Computed values

1. Zn2CuAu [Pmmn], biaxially strained by -1.6% in the (001) plane: PET-OMat-S (machine-learned potential) volume 14.5 Å³/atom; vs experimental value: unstrained Zn2CuAu (Fm-3m): volume 14.26 Å³/atom (diffraction)
2. Ca2SnMg2Se5 [I4mm]: DFT (r2SCAN) formation energy -1.53 eV/atom
3. Mn3CdO4 [Pmmm]: PBEsol+DMFT (remark: not the ground state) largest lasting moment of a d shell in the paramagnet 4.864 μB, largest instantaneous moment of a d shell 4.878 μB
4. Bi2CdS4 [C2/m]: RS-DDH calculated smallest direct gap 2.062 eV
5. W3CrV8 [C2/m]: OFR2 calculated band gap 0.00 eV
6. Ni4Pt2FeMn [Pmm2], biaxially strained by +1.6% in the (001) plane: DFT (r2SCAN) density of states within about 0.2 eV of the Fermi level 0.483 states/eV per atom, spin polarisation near the Fermi level -39.72 %, largest spin moment on one atom 3.739 μB
7. PdCo3Fe4 [I4/mmm]: DFT (r2SCAN) density of states within about 0.2 eV of the Fermi level 0.508 states/eV per atom, spin polarisation near the Fermi level -49.60 %, largest spin moment on one atom 3.002 μB
8. Ag3Co4 [I4/mmm]: EAM (force field) elastic constant C44 72.55 GPa, Poisson's ratio (Hill average) 0.349, longitudinal speed of sound in a polycrystal 4.639 km/s, transverse speed of sound in a polycrystal 2.233 km/s, elastic Debye temperature 311.3 K
9. rosiaite (PbSb2O6), 5 GPa: WC calculated smallest direct gap 2.132 eV
10. Al3Co2W3 [P-62m], biaxially strained by -1.2% in the (11-20) plane: SOGGA density of states within about 0.2 eV of the Fermi level 0.636 states/eV per atom, energy relative to the unstrained cell 3.398 meV/atom, mean in-plane stress, positive in tension -2.975 GPa
11. ordered PbSe0.5Te0.5, two-dimensional (2D) nanosheet: DFT-LDA (remark: doubtful) electron affinity 3.69 eV
12. ZnCd2Mg3Te6 [P-4m2], uniaxial strain ∥ [001]: +1.5%, transverse dimensions constant: HSE12s calculated smallest direct gap 2.325 eV
13. HfSi [Fm-3m]: MACE-MPA-0 (machine-learned potential) shear modulus (Hill average) 49.86 GPa, Young's modulus (Hill average) 130.2 GPa, energy relative to the Pnma structure 264.3 meV/atom, Poisson's ratio (Hill average) 0.306, longitudinal speed of sound in a polycrystal 4.446 km/s, transverse speed of sound in a polycrystal 2.350 km/s
14. C20H16Br2 [P-1], (001)-plane biaxial strain: +1.5%, cell clamped out of plane: rVV10 (remark: doubtful) mean electron effective mass 1.62 m_e
15. Ba2RhPdSn4 [Amm2]: TPSS (remark: doubtful: the k-mesh, or the interpolation on it, may be too coarse) density of states within about 0.2 eV of the Fermi level 0.456 states/eV per atom
16. GaPd6Ba2As [R-3m], uniaxial strain ε = -0.5% along [0001]: DFT (PBEsol) volume 21.3 Å³/atom
17. SiIn [I-4m2]: DFT (r2SCAN) volume 21.2 Å³/atom
18. TiSnBa2O6 [Fm-3m]: G0W0+BSE binding energy of the lowest direct exciton 0.736 eV, refractive index at 589 nm with excitons 2.293
19. Mg2Sc6O [Fm-3m]: HSE12s density of states within about 0.2 eV of the Fermi level 0.753 states/eV per atom
20. Lu2CaO4 [Fd-3m]: DFT (r2SCAN) shear modulus (Hill average) 51.66 GPa, Young's modulus (Hill average) 136.9 GPa, elastic constant C11 176.0 GPa, elastic constant C12 107.3 GPa, elastic constant C44 67.97 GPa
21. HfO2 [Pbcn]: MS-PBEl (remark: doubtful) hole mass (harmonic mean over directions) 3.473 m_e
22. VSeTe [P-3m1], fixed MoSeTe cell: r2SCAN+D3(BJ) mean distance to the nearest neighbour 2.591 Å, mean distance from the V site to its 6 nearest neighbours 2.591 Å
23. Pb3HgSSe3 [Pm], on the lattice of Cd3HgSSe3: DFT (r2SCAN) onset of strong absorption (10 per μm) 1.634 eV, reflectance at 589 nm 39.66 %, refractive index at 589 nm 4.050, extinction coefficient at 589 nm 1.159, refractive index at 193 nm 1.143, extinction coefficient at 193 nm 2.046
24. Bi2Ge2S7 [C2/m]: MN15 onset of strong absorption (10 per μm) 3.462 eV, reflectance at 589 nm 21.92 %, refractive index at 589 nm 2.761, extinction coefficient at 589 nm 0.000, refractive index at 193 nm 2.311, extinction coefficient at 193 nm 1.781